Computed values

LDA+U run on ZnSe (zinc selenide), +2.25% uniaxial strain parallel to [110] (remark: without LO-TO splitting) finished: highest-frequency Γ mode without LO–TO splitting = 219 cm^-1; vs expt.: unstrained ZnSe (zincblende, F-43m): highest zone-centre phonon = 207 cm⁻¹ (Raman scattering)
PET-OMat-S (machine-learned potential) run on Ba2Te2SeS (space group P1, no. 1), (001) biaxial strain, ε = -1.2% (remark: without LO-TO splitting) finished: highest-frequency Γ mode without LO–TO splitting = 290 cm^-1
DFT-r2SCAN run on Mn3Mo (space group Immm) (remark: doubtful; without LO-TO splitting) finished: highest-frequency Γ mode without LO–TO splitting = 258 cm^-1
DFT-PBEsol run on TiNb2TaC3 (titanium niobium tantalum carbide) (space group R3m, no. 160) (remark: without LO-TO splitting) finished: highest-frequency Γ mode without LO–TO splitting = 687 cm^-1
PET-OMAD-S (machine-learned potential) run on Cd5HgZn2Te8 (cadmium mercury zinc telluride) (space group P3m1, no. 156) (remark: without LO-TO splitting) finished: highest-frequency Γ mode without LO–TO splitting = 182 cm^-1
DFT-PBEsol run on Na2CaCl4 (sodium calcium chloride) (space group Cmmm, no. 65) (remark: without LO-TO splitting) finished: highest-frequency Γ mode without LO–TO splitting = 265 cm^-1
PET-OMAD-S (machine-learned potential) run on YBiO2S (space group P3m1) (remark: without LO-TO splitting) finished: highest-frequency Γ mode without LO–TO splitting = 439 cm^-1
DFT-PBEsol run on Rh4As4Se3S (space group Cm) (remark: without LO-TO splitting) finished: highest-frequency Γ mode without LO–TO splitting = 336 cm^-1